{"compound": "Zr2Au", "space_group": "I4/mmm, tetragonal", "method": "SevenNet-0 (machine-learned potential)", "volume [Å³/atom]": 21.4, "measured": "volume = 20.52 Å³/atom (diffraction)"}
{"compound": "LaSO", "space_group": "Cmce", "system": "-1.5% uniaxial strain along [100]", "method": "r2SCAN meta-GGA", "volume [Å³/atom]": 19.4, "measured": "unstrained LaSO (Cmce): volume = 19.43 Å³/atom (diffraction)"}
{"compound": "Ba3TiCr2O9", "space_group": "P63/mmc, hexagonal", "method": "PBE+U", "volume [Å³/atom]": 13.1}
{"compound": "VSSe", "space_group": "P3m1, trigonal", "method": "PBE+D3(BJ)", "volume [Å³/atom]": 17.4}
{"compound": "Sc3In2N5", "space_group": "R-3m, rhombohedral", "system": "under biaxial strain of +1.6% in the (0001) plane", "method": "DFT (PBEsol)", "volume [Å³/atom]": 12.0}
{"compound": "TiNbMo2", "space_group": "Imm2, orthorhombic", "method": "DFT (PBE)", "volume [Å³/atom]": 16.4}
{"compound": "RuNi", "space_group": "R-3m, rhombohedral", "system": "under biaxial strain of -0.8% in the (0001) plane", "method": "PET-OMat-S (machine-learned potential)", "volume [Å³/atom]": 12.3}
{"compound": "NbRh3", "space_group": "Pm-3m", "system": "at 7.5 GPa", "method": "DFT (PBE)", "volume [Å³/atom]": 14.4, "measured": "NbRh3 (Pm-3m) at ambient pressure: volume = 14.43 Å³/atom (diffraction)"}
{"compound": "GeSiO4", "space_group": "C2221, orthorhombic", "system": "+2% uniaxial deformation along [001]", "method": "PET-OMAD-S (machine-learned potential)", "volume [Å³/atom]": 14.9}
{"compound": "CoPdB", "space_group": "Fmmm, orthorhombic", "method": "DFT (PBEsol)", "volume [Å³/atom]": 10.1}
{"compound": "Pt3Pd5Si8", "space_group": "Pm", "method": "r2SCAN meta-GGA", "volume [Å³/atom]": 14.9}
{"compound": "Pb2ZrTiO6", "space_group": "P4mm, tetragonal", "method": "DFT (PBE)", "volume [Å³/atom]": 14.3}
{"compound": "PbCdS2O6", "space_group": "Pm, monoclinic", "system": "under biaxial strain of +0.75% in the (001) plane", "method": "DFT (PBEsol)", "volume [Å³/atom]": 13.6}
{"compound": "1T-NbTe2", "space_group": "P-3m1, trigonal", "method": "PBE+D3(BJ)", "volume [Å³/atom]": 25.1, "measured": "NbTe2 (C2/m): volume = 26.20 Å³/atom (diffraction)"}
{"compound": "LiBiO2", "space_group": "R-3m, rhombohedral", "method": "MACE-MPA-0 (machine-learned potential)", "volume [Å³/atom]": 14.0, "measured": "LiBiO2 (Ibam): volume = 14.51 Å³/atom (diffraction)"}
{"compound": "Cs3ZnBr5", "space_group": "I4/mcm, tetragonal", "method": "DFT (PBEsol)", "volume [Å³/atom]": 37.9}
{"compound": "Zr2GeSiO8", "space_group": "R3m, rhombohedral", "method": "DFT (PBE)", "volume [Å³/atom]": 24.9}
{"compound": "InAlN2", "space_group": "P3m1", "system": "-0.8% biaxial strain in the (0001) plane", "method": "CHGNet 0.3.0+D3(BJ) (machine-learned potential)", "volume [Å³/atom]": 12.9}
{"compound": "Ba2PtAuAs2", "space_group": "P-6m2, hexagonal", "system": "under biaxial strain of +1.5% in the (11-20) plane", "method": "PET-MAD-S 1.6 (machine-learned potential)", "volume [Å³/atom]": 27.2}
{"compound": "CaHgGeSb2", "space_group": "P-6m2, hexagonal", "method": "r2SCAN meta-GGA", "volume [Å³/atom]": 30.8}
{"compound": "GeSb2Se4", "space_group": "I-4m2", "system": "at 4 GPa", "method": "DFT (PBE)", "volume [Å³/atom]": 25.0}
{"compound": "B2 TiPt", "method": "PET-OMAD-S (machine-learned potential)", "volume [Å³/atom]": 15.4, "measured": "volume = 16.26 Å³/atom (diffraction)"}
{"compound": "CoCuAl2", "space_group": "Cmme, orthorhombic", "system": "under biaxial strain of -1.5% in the (001) plane", "method": "EAM (force field)", "remark": "doubtful: it relaxed to a cell whose proportions differ from the given one's by over 8%", "volume [Å³/atom]": 13.9}
{"compound": "AgAlO2", "space_group": "I4mm", "system": "at 8 GPa", "method": "PBE+D3(BJ)", "volume [Å³/atom]": 12.9, "measured": "AgAlO2 (P63/mmc) at ambient pressure: volume = 11.09 Å³/atom (diffraction)"}